Computed values

According to GGA-PBEsol, In$_3$PdRh$_2$Y$_3$ (P-62m, no. 189) has a volume of 20.7 Å3/atom. According to HSE06, Sn$_6$NO (R-3, no. 148) has a volume of 21.5 Å3/atom. At the rigid-ion Morse (force field) level, zinc metasilicate (ZnSiO$_3$) (R32, no. 155) (-1% isotropic strain within the (0001) plane) shows a volume of 8.8 Å3/atom. As measured, unstrained ZnSiO3 (C2/c) has a volume of 11.05 Å³/atom (diffraction). At the MS1 level, GaIn$_2$BP$_4$ (I-42m, no. 121) shows a volume of 20.4 Å3/atom. According to GGA-PBEsol, MnNa$_2$SiSe$_4$ (P-4, no. 81) has a volume of 25.4 Å3/atom. According to GGA-PBEsol, wurtzite GaAs (P63mc) (+1.5% biaxial strain in the (11-20) plane) has a volume of 23.2 Å3/atom. Experimentally, unstrained GaAs (F-43m) has a volume of 22.59 Å³/atom (diffraction). At the MACE-MPA-0 (machine-learned potential) level, molybdenum dioxide (MoO$_2$) (Pa-3, no. 205) shows a volume of 11.3 Å3/atom. Experimentally, MoO2 (P21/c) has a volume of 10.83 Å³/atom (diffraction). According to GFN1-xTB (tight binding), Al$_3$GaNAs$_3$ (P3m1, no. 156) has a volume of 19.6 Å3/atom. At the vdW-DF2 level, MgLi$_2$I$_4$ (Cmmm, no. 65) shows a volume of 32.3 Å3/atom. According to LAK, PdIn (Pm-3m) (+3% biaxial strain in the (111) plane) has a volume of 19.5 Å3/atom. According to r²SCAN, LuCuSSe (C2/m) has a volume of 21.1 Å3/atom. At the r²SCAN level, AuCu$_2$Ba$_4$ (P1, no. 1) (ordered Cm structure) shows a volume of 38.9 Å3/atom. At the GGA-PBEsol level, Ag2CoGeSe4 (Pmn21) (spins parallel) shows a volume of 23.3 Å3/atom. At the HSE06 level, PbHgMg$_4$Se$_4$Te$_2$ (Cm, no. 8) (-3% isotropic strain within the (010) plane) shows a volume of 30.0 Å3/atom. According to GGA-PBEsol, ordered GaTe$_{0.5}$S$_{0.5}$ (P4/mmm, no. 123) (at 1 GPa) has a volume of 20.9 Å3/atom. According to SCAN, PdZr (P4/nmm, no. 129) has a volume of 18.6 Å3/atom.